Computed values

According to DFT-PBEsol, NbHf$_{2}$CN$_{2}$ in I4mm has a minimum optical phonon frequency ω$_{min}$ at the Γ point (imaginary modes negative) of 129.2 cm⁻¹.
According to optPBE-vdW, the (11-20) surface of Zr2AlN in R-3m (4.8 Å film) has a work function φ of 3.59 eV.
According to DFT-r2SCAN, a (111) slab of iridium aluminum boride Ir$_{6}$Al$_{2}$B (about 9 Å thick, orientation given in the ordered crystal's axes, with gallium in place of the outermost aluminum) has an electronic DOS in a window of about ±0.2 eV centered on the Fermi energy of 0.820 states/eV per atom.
According to DFT-PBEsol, the neutral v$_\text{Sb}$ defect in Ga$_{5}$As$_{3}$Sb$_{2}$ in I$\bar{4}$m2 (30-site supercell, all Δμ = 0 relative to the elemental phases) has an E$_{f}$ of 2.61 eV.
According to r2SCAN+rVV10, Mn substituting for V in α-V2O5 in Pmmn (1 in 8) has a substitutional energy of 3.87 eV.
According to DFT-r2SCAN, the Ge$_\text{Ga}$ defect (site 1 of 3) in Sr-Ir-Au-Ga compound Sr$_{2}$Ir$_{3}$AuGa$_{4}$ in C222 (1 of 12 replaced) has an electronic DOS in a window of about ±0.4 eV centered on the Fermi energy of 0.455 states/eV per atom.
According to PET-MAD-S 1.6 (machine-learned potential), Pb substituting for Al in TiAl2 in I4/mmm (1 in 18) (remark: doubtful: it relaxed to a cell whose proportions differ from the given one's by over 8%) has a substitutional energy of 1.73 eV.
At the DFT-PBEsol level, the (010) surface plane of cesium lead zinc sulfide Cs$_{2}$PbZn$_{2}$S$_{4}$ in C2/m (8.1 Å slab) shows an ionisation energy of 4.17 eV.
According to DFT-r2SCAN, the (110) AuRbSeS$_{2}$ surface in C2/c (10.9 Å slab) has a mean NN distance of 2.472 Å, a slab thickness d between the centres of the outermost atoms of 10.11 Å and a smallest interatomic separation of 2.223 Å.
According to mTASK, the neutral C$_\text{i}$ defect in Nb$_{2}$TaSiC$_{4}$ in P3m1 (supercell of 32 atoms) has an electronic DOS in a window of about ±0.4 eV centered on the Fermi energy of 0.302 states/eV per atom.
According to DFT-r2SCAN, the (11-20) surface of InAl3P2Sb2 in P3m1 (4.2 Å film) has a surface energy σ of 0.52 J/m2.
At the DFT-HSE06 level, a neutral Li-on-U antisite in Li2UN2 in P-3m1 (30-atom cell, from the pure elements) (remark: doubtful: it includes the strain energy of another functional's geometry) shows an E$_{f}$ of 0.96 eV.
According to PET-OMat-S+D3(BJ) (machine-learned potential), the neutral v$_\text{Ga}$ defect (site 2 of 2) in indium gallium selenide InGaSe$_{2}$ in P3m1 (32-site supercell, all Δμ = 0 relative to the elemental phases) has an E$_{f}$ of 1.95 eV.
At the DFT-HSE06 level, Cu substituting for Zn in Cd4ZnO5 in R3m (1 in 4) shows a substitutional energy of 2.19 eV.
At the PET-OMat-S (machine-learned potential) level, the Fe-Co-Ni compound FeCo$_{2}$Ni$_{2}$ in I4mm shows a Hill-averaged shear modulus G$_{H}$ of 85.18 GPa, a Hill Young's modulus E$_{H}$ of 218.4 GPa, an elastic stiffness c11 of 319.1 GPa, an elastic stiffness c12 of 47.00 GPa, an elastic stiffness c13 of 131.3 GPa and an elastic stiffness c33 of 247.6 GPa.
At the HSEsol level, the (11-20) surface of MgCdHg3S5 in R3m (8.3 Å film) (remark: doubtful: it includes the strain energy of another functional's geometry) shows a surface energy σ of 0.36 J/m2.
According to DFT-r2SCAN, Br substituting for O in ZnO in F-43m (1 in 16) (remark: doubtful) has a substitutional energy of 3.04 eV.
At the MACE-MPA-0 (machine-learned potential) level, the Pt-Au-Mg-Ag compound Pt$_{2}$Au$_{2}$Mg$_{3}$Ag in R$\bar{3}$m shows a heat of formation of -0.39 eV per atom.
According to PBEsol+D3(BJ), a neutral In vacancy (site 2 of 4) in In6N2P3As in Cm (36-atom cell) (remark: doubtful: the moment doesn't fit the electron count, so bands are partly filled on this k-mesh) has a total magnetic moment per cell of 0.654 Bohr magnetons and a maximum local spin moment of 0.121 Bohr magnetons.
At the DFT-PBEsol level, the (110) surface of zinc-blende CdSe in F-43m (4.3 Å film) shows an ionisation energy of 5.71 eV. Experimentally, CdSe (phase not stated) has an ionisation energy of 6.62 eV (single crystal, (110) face, 1x1 surface).
At the r2SCAN+rVV10 level, a neutral Se-on-Mo antisite in WMoSe4 in R3m (24-atom cell) (remark: doubtful: the moment doesn't fit the electron count, so bands are partly filled on this k-mesh) shows a calculated maximum bandgap in the neighbourhood of the Fermi energy of 0.364 eV and a calculated energy gap between occupied and unoccupied states of 0.000 eV. Experimentally, Mo0.5W0.5Se2 (monolayer, P63/mmc) has an optical gap of 1.63 eV (monolayer, 12 K, photoluminescence).
According to r2SCAN+rVV10, a 2D form of beta-InSe (1 monolayer) has an ionisation energy of 6.27 eV.
At the DFT-HSE06 level, the neutral O$_\text{i}$ defect in Cr$_{4}$Nb$_{4}$CN$_{3}$ in Amm2 (24-site supercell, all Δμ = 0 relative to the elemental phases) (remark: doubtful: it includes the strain energy of another functional's geometry) shows an E$_{f}$ of 1.94 eV.
According to PET-OMat-S (machine-learned potential), Hf8TeSeS2 in Imm2 has a Hill-averaged shear modulus G$_{H}$ of 67.62 GPa, a Hill Young's modulus E$_{H}$ of 170.6 GPa, a maximum zone-centre phonon frequency ω$_{max}$ of the modelled cell of 308.0 cm⁻¹, an excess enthalpy over a mechanical mixture of P$\bar{6}$m2 Hf$_{4}$SeS and P$\bar{6}$m2 Hf$_{4}$TeS of 14.06 meV/atom, an isotropic Poisson ratio (VRH) of 0.261 and an isotropic aggregate V$_{P}$ of 4.313 km/s.